First-principles data

compound  symmetry  system  functional  result  experimental value
wurtzite cadmium sulphide  P6<sub>3</sub>mc  -  PET-MAD-S 1.6 (machine-learned potential)  VRH shear modulus G 14.94 GPa; Young's modulus (Voigt–Reuss–Hill average) 41.46 GPa; elastic constant C<sub>11</sub> 83.64 GPa; elastic constant C<sub>12</sub> 54.56 GPa; elastic constant C<sub>13</sub> 46.13 GPa; elastic constant C<sub>33</sub> 90.24 GPa  shear modulus 15 GPa, Young's modulus 42 GPa (hexagonal, 293 K, polycrystal average from single-crystal data), C11 86.5 GPa (greenockite, single crystal, 298 K), C12 50.4 GPa (single crystal, 298 K), C13 45.67 GPa (B4 (α-ZnS type), 300 K), C33 94.8 GPa (single crystal, 298 K)
wurtzite Si<sub>0.5</sub>Ge<sub>0.5</sub>  -  -  Tersoff (force field)  VRH shear modulus G 56.95 GPa; Young's modulus (Voigt–Reuss–Hill average) 140.0 GPa; total-energy difference E − E_Pm 0.94 meV/atom; isotropic Poisson ratio (VRH) 0.230; Vickers hardness predicted by an empirical model 8.599 GPa; isotropic aggregate V<sub>P</sub> 6.424 km/s  -
ordered SnS<sub>1.8</sub>Se<sub>0.2</sub>  P3m1  -  MACE-MPA-0+D3(BJ) (machine-learned potential)  VRH shear modulus G 24.50 GPa; Young's modulus (Voigt–Reuss–Hill average) 61.18 GPa; elastic constant C<sub>11</sub> 134.1 GPa; elastic constant C<sub>12</sub> 45.45 GPa; elastic constant C<sub>13</sub> 11.43 GPa; elastic constant C<sub>33</sub> 38.96 GPa  -
bismuth(III) sulfide  R-3m  -  PET-OMat-S+D3(BJ) (machine-learned potential)  VRH shear modulus G 19.10 GPa; Young's modulus (Voigt–Reuss–Hill average) 48.61 GPa; elastic constant C<sub>11</sub> 83.30 GPa; elastic constant C<sub>12</sub> 26.98 GPa; elastic constant C<sub>13</sub> 21.25 GPa; elastic constant C<sub>33</sub> 39.14 GPa  Bi2S3 (Pnma): Young's modulus 41.5 GPa
W4Nb  R-3m  -  PET-OMAD-S (machine-learned potential)  VRH shear modulus G 103.3 GPa; Young's modulus (Voigt–Reuss–Hill average) 274.2 GPa; elastic constant C<sub>11</sub> 402.5 GPa; elastic constant C<sub>12</sub> 195.6 GPa; elastic constant C<sub>13</sub> 197.1 GPa; elastic constant C<sub>33</sub> 400.2 GPa  -
Sr<sub>3</sub>CaHF<sub>7</sub>  Amm2  -  SevenNet-0 (machine-learned potential)  VRH shear modulus G 27.04 GPa; Young's modulus (Voigt–Reuss–Hill average) 71.34 GPa  -
GeSi<sub>5</sub>C<sub>6</sub>  P3m1  -  DFT (PBEsol)  VRH shear modulus G 179.5 GPa; Young's modulus (Voigt–Reuss–Hill average) 421.6 GPa; elastic constant C<sub>11</sub> 477.7 GPa; elastic constant C<sub>12</sub> 112.4 GPa; elastic constant C<sub>13</sub> 58.93 GPa  -
α-tellurium dioxide  -  -  PET-OMAD-S (machine-learned potential)  VRH shear modulus G 31.64 GPa; Young's modulus (Voigt–Reuss–Hill average) 79.43 GPa; elastic constant C<sub>11</sub> 62.93 GPa; elastic constant C<sub>12</sub> 47.52 GPa; elastic constant C<sub>13</sub> 33.23 GPa; elastic constant C<sub>33</sub> 153.7 GPa  shear modulus 19 GPa (paratellurite, 298 K, isotropic average), Young's modulus 45 GPa, C11 56 GPa (paratellurite, single crystal), C12 51.55 GPa (tetragonal, single crystal, 298 K), C13 21.2 GPa, C33 108.5 GPa
TiNbNO<sub>3</sub>  P2<sub>1</sub>  -  DFT (PBEsol)  VRH shear modulus G 110.6 GPa; Young's modulus (Voigt–Reuss–Hill average) 285.8 GPa; isotropic Poisson ratio (VRH) 0.292; isotropic aggregate V<sub>P</sub> 8.234 km/s; transverse sound velocity v<sub>t</sub> of the polycrystalline aggregate 4.465 km/s  -
rubidium lutetium fluoride RbLuF<sub>4</sub>  R-3m  -  DFT (PBEsol)  VRH shear modulus G 29.60 GPa; Young's modulus (Voigt–Reuss–Hill average) 76.31 GPa; elastic constant C<sub>11</sub> 103.6 GPa; elastic constant C<sub>12</sub> 52.49 GPa; elastic constant C<sub>13</sub> 34.39 GPa; elastic constant C<sub>33</sub> 96.33 GPa  -
Nb<sub>6</sub>CN<sub>2</sub>  P-31m  P-31m order with 33% unlike pairs  MACE-MPA-0 (machine-learned potential)  VRH shear modulus G 91.48 GPa; Young's modulus (Voigt–Reuss–Hill average) 244.9 GPa; ω<sub>max</sub>(Γ) of the simulation cell 603.6 1/cm; total energy with respect to the P312-ordered phase -7.448 meV/atom  -
tin lead germanide Sn<sub>2</sub>Pb<sub>3</sub>Ge<sub>5</sub>  I-4m2  -  PET-OMat-S (machine-learned potential)  VRH shear modulus G 21.89 GPa; Young's modulus (Voigt–Reuss–Hill average) 55.65 GPa; elastic constant C<sub>11</sub> 74.53 GPa; elastic constant C<sub>12</sub> 16.63 GPa; elastic constant C<sub>13</sub> 30.92 GPa; elastic constant C<sub>33</sub> 58.49 GPa  -